Calculated properties

Crystal, System, Functional, Density of states N(E) averaged over approximately E_F ± 0.2 eV [states/eV per atom], Average Fermi velocity [10⁵ m/s], Spin polarisation of the electronic states near the Fermi level [%], Largest single-site spin moment (m_max) [μ_B], Strain energy [meV per atom], Average in-plane stress (tensile positive) [GPa], measured
L12 Fe3Ge, -1.6% biaxial strain in the (001) plane, mBEEF, 0.514, 4.339, 4.65, 2.561, 2.423, -2.748, "unstrained Fe3Ge (Pm-3m): ordered moment 2.2 μB (for Fe, magnetization and Mossbauer spectroscopy)"